DFT results

r²SCAN+D4 run on ordered Al0.5In0.5Se (space group #1) finished: atomic volume = 26.9 A^3/atom
PET-OMat-S (machine-learned potential) run on L10 PdAu (space group #123) finished: atomic volume = 16.6 A^3/atom
AM05 run on Cd2NF (space group #166) finished: atomic volume = 14.4 A^3/atom
GGA-PBE run on cubic GaSb finished: atomic volume = 30.0 A^3/atom
GGA-PBE run on wurtzite GaN finished: atomic volume = 11.8 A^3/atom; vs expt.: volume = 11.52 Å³/atom (diffraction)
GGA-PBEsol run on epsilon-TaN (space group #189) finished: atomic volume = 11.2 A^3/atom; vs expt.: volume = 11.34 Å³/atom (diffraction)
GGA-PBE run on Hf3Zr2N5 (space group C2/m) finished: atomic volume = 11.9 A^3/atom
SevenNet-l3i5 (machine-learned potential) run on BaCoNiAs2 (space group I-4m2) finished: atomic volume = 20.3 A^3/atom
PET-OMat-S (machine-learned potential) run on Hf2Ni3Si4 (space group #64) finished: atomic volume = 13.5 A^3/atom
GGA-PBEsol run on MgScPtSi (space group #186) finished: atomic volume = 17.3 A^3/atom
GGA-PBEsol run on B6PN5 (space group #157) finished: atomic volume = 6.8 A^3/atom
optB88-vdW run on GaAlBi2 (space group P3m1) finished: atomic volume = 33.7 A^3/atom